DFT results

HISS run on ilmenite-type ZnGeO₃ (No. 148) finished: calculated max. energy gap near EF = 5.573 eV, calculated E_LUMO − E_HOMO = 5.573 eV
DFT-HSE06 run on RbZn4P3 (R-3m) finished: calculated max. energy gap near EF = 1.166 eV, calculated E_LUMO − E_HOMO = 1.166 eV
DFT-HSE06 run on Zn₂HgSe₂Te (No. 156) finished: calculated max. energy gap near EF = 0.884 eV, calculated E_LUMO − E_HOMO = 0.884 eV
rMGGAC run on Hf₂S₃Se (No. 156), Bi incorporated on the Hf sublattice (site 4 of 4), substituted fraction x = 1/12 finished: calculated max. energy gap near EF = 0.932 eV, calculated E_LUMO − E_HOMO = 0.000 eV
DFT-HSE06 run on AlGa₄P₃As₂ (No. 160), Si incorporated on the Ga sublattice (site 1 of 4), substituted fraction x = 1/16 finished: calculated max. energy gap near EF = 1.668 eV, calculated E_LUMO − E_HOMO = 0.000 eV
DSH run on AgNCO (No. 63) finished: calculated max. energy gap near EF = 4.650 eV, calculated E_LUMO − E_HOMO = 4.650 eV; vs experiment: optical gap 4.0 eV (optical)
evGW0@r2SCAN run on MgO2 (Pa-3), B substituting for O, 12.5% B finished: calculated max. energy gap near EF = 3.198 eV, calculated E_LUMO − E_HOMO = 3.198 eV; vs experiment: MgO2 (Pa-3): optical gap 4.41 eV (nanostructure, UV-Vis absorption)
DFT-HSE06 run on tolovkite (IrSbS) (No. 198), Br incorporated on the S sublattice, substituted fraction x = 1/8 (remark: doubtful) finished: calculated max. energy gap near EF = 1.650 eV, cell spin magnetic moment = 0.000 μB, maximum atom-resolved spin moment = 0.000 μB
DFT-HSE06 run on Ti₂Gd₂O₇ pyrochlore, Hf incorporated on the Gd sublattice, substituted fraction x = 1/8 finished: calculated max. energy gap near EF = 3.930 eV, calculated E_LUMO − E_HOMO = 0.465 eV, cell spin magnetic moment = 48 μB, maximum atom-resolved spin moment = 6.923 μB; vs experiment: undoped Ti2Gd2O7 (cubic pyrochlore, Fd-3m): band gap 3.5 eV
DD-r2SCANH run on LiKSO₄ (No. 159) finished: calculated max. energy gap near EF = 10.18 eV, calculated E_LUMO − E_HOMO = 10.18 eV
r2SCAN+D3(BJ)-ATM run on MoNa₂F₆ (No. 162), neutral F interstitial, supercell of 27 atoms (remark: doubtful: the moment doesn't fit the electron count, so bands are partly filled on this k-mesh) finished: calculated max. energy gap near EF = 2.676 eV, calculated E_LUMO − E_HOMO = 0.000 eV
DD-r2SCANH run on PtS (No. 84), Ru incorporated on the Pt sublattice (site 3 of 3), x_Ru = 6.25% finished: calculated max. energy gap near EF = 0.651 eV, calculated E_LUMO − E_HOMO = 0.651 eV; vs experiment: undoped PtS (P42/mmc): optical gap 0.8 eV (300 K, direct)
DFT-PBEsol run on rock-salt PbTe (Fm-3m), Ti substituting for Pb, 1 in 16 (remark: doubtful: the moment doesn't fit the electron count, so bands are partly filled on this k-mesh) finished: calculated max. energy gap near EF = 0.777 eV, calculated E_LUMO − E_HOMO = 0.000 eV; vs experiment: undoped PbTe (rock salt, Fm-3m): band gap 0.19 eV (4 K, earlier experiment)
BLYP run on Ga₃InSe₃S, 2D slab finished: calculated max. energy gap near EF = 1.797 eV, calculated E_LUMO − E_HOMO = 1.797 eV
DFT (LDA) run on ZnMgSe₂ (No. 8), neutral Se vacancy (site 5 of 8), supercell of 32 atoms finished: calculated max. energy gap near EF = 1.621 eV, calculated E_LUMO − E_HOMO = 1.621 eV
MN15-L run on SnGe₃O₈ (No. 5), Sb incorporated on the Ge sublattice (site 2 of 2), substituted fraction x = 1/6 finished: calculated max. energy gap near EF = 1.889 eV, calculated E_LUMO − E_HOMO = 0.603 eV